DFT results

Crystal  Space group  Theory  Volume [Å³ per atom]  experiment
orthorhombic PtSi  Pnma  PET-OMat-S (machine-learned potential)  15  volume = 14.79 Å³/atom (diffraction)